Volume: theory against experiment

C6H6BIO2 (P-1). Calculations give 11.67 Å³/atom with PET-OMat-S+D3(BJ) (machine-learned potential), 11.67 Å³/atom with rVV10, 11.57 Å³/atom with r²SCAN+rVV10, 11.72 Å³/atom with r²SCAN+D3(BJ) and 12.07 Å³/atom with HSE06+D3. In the lab it is 12.37 Å³/atom (193 K, diffraction).

Ho2In (P63/mmc). Calculations give 27.41 Å³/atom with r2SCAN meta-GGA. In the lab it is 26.87 Å³/atom (diffraction).

La4Al5Br2 (Cmmm). Calculations give 27.99 Å³/atom with r2SCAN meta-GGA. Measurements give 27.27 Å³/atom (diffraction).

Na4P4O12·4H2O (P-1). Calculations give 11.56 Å³/atom with the RPA on the volume (on PBEsol's orbitals), 11.11 Å³/atom with r²SCAN+rVV10 and 11.4 Å³/atom with r2SCAN meta-GGA. Experiment gives 11.60 Å³/atom (diffraction).

C3H3N3O2 (P21/c). Calculations give 9.41 Å³/atom with r²SCAN+rVV10. Measurements give 10.87 Å³/atom (293 K, diffraction), 9.93 Å³/atom (110 K, diffraction) and 9.97 Å³/atom (diffraction).

CsMgPO4 (Pnma). Calculations give 17.14 Å³/atom with r2SCAN meta-GGA and 17.47 Å³/atom with HSE06 hybrid DFT. Measurements give 17.02 Å³/atom (293 K, diffraction).

KMg(NH)(NH2) (Pnma). Calculations give 12.03 Å³/atom with r2SCAN meta-GGA. Experiment gives 12.10 Å³/atom (298 K, diffraction).

Ba3B2N4 (P212121). Calculations give 19.37 Å³/atom with r2SCAN meta-GGA, 19.27 Å³/atom with HSE06 hybrid DFT, 19.05 Å³/atom with PET-MAD-S 1.6+D3(BJ) (machine-learned potential), 18.72 Å³/atom with DFT (PBEsol), 19.85 Å³/atom with PET-OMat-S (machine-learned potential) and 19.07 Å³/atom with r²SCAN+rVV10. In the lab it is 19.25 Å³/atom (diffraction).

TiFe (Pm-3m). Calculations give 12.37 Å³/atom with AM05, 14.53 Å³/atom with HSE06 hybrid DFT, 12.36 Å³/atom with DFT (PBEsol), 12.89 Å³/atom with DFT (PBE), 12.68 Å³/atom with r2SCAN meta-GGA, 12.44 Å³/atom with vdW-DF-cx, 12.02 Å³/atom with DFT-LDA and 14.47 Å³/atom with PBE0. In the lab it is 13.18 Å³/atom (diffraction).

Sr4Ga(CN2)N3 (P21/c). Calculations give 16.78 Å³/atom with r2SCAN meta-GGA. Measurements give 16.73 Å³/atom (150 K, diffraction).

MgNH (P6/m). Calculations give 11.82 Å³/atom with r2SCAN meta-GGA. Experiment gives 11.87 Å³/atom (300 K, diffraction).

NaMgBO3 (C2/c). Calculations give 10.38 Å³/atom with MACE-MPA-0 (machine-learned potential), 9.787 Å³/atom with r²SCAN+D3(BJ)-ATM, 9.98 Å³/atom with HSE06 hybrid DFT, 9.617 Å³/atom with DFT-LDA, 10.34 Å³/atom with DFT (PBE), 9.89 Å³/atom with r2SCAN meta-GGA, 9.985 Å³/atom with DFT (PBEsol) and 9.98 Å³/atom with the RPA on the volume (on PBEsol's orbitals). Experiment gives 10.02 Å³/atom (295 K, diffraction).

C6H26As2Mn3N8S6 (P-1). Calculations give 10.57 Å³/atom with r²SCAN+rVV10. Measurements give 11.07 Å³/atom (293 K, diffraction).

Tutton's salt K2Zn(SO4)2·6H2O. Calculations give 10.12 Å³/atom with r²SCAN+U+rVV10 and 10.43 Å³/atom with r2SCAN meta-GGA. Experiment gives 10.62 Å³/atom (diffraction).

RbVO(P2O7) (P21/c). Calculations give 14.75 Å³/atom with r2SCAN meta-GGA. Measurements give 14.31 Å³/atom (diffraction).

C10H8BCl2N2 (P-1). Calculations give 11.17 Å³/atom with HSE06+D3, 10.76 Å³/atom with r²SCAN+rVV10, 10.86 Å³/atom with r²SCAN+D3(BJ), 10.98 Å³/atom with r²SCAN+D3(BJ)-ATM, 10.07 Å³/atom with DFT-LDA, 11.28 Å³/atom with PET-MAD-S 1.6+D3(BJ) (machine-learned potential), 12.3 Å³/atom with BEEF-vdW and 11.04 Å³/atom with PET-OMat-S+D3(BJ) (machine-learned potential). Experiment gives 11.18 Å³/atom (100 K, diffraction).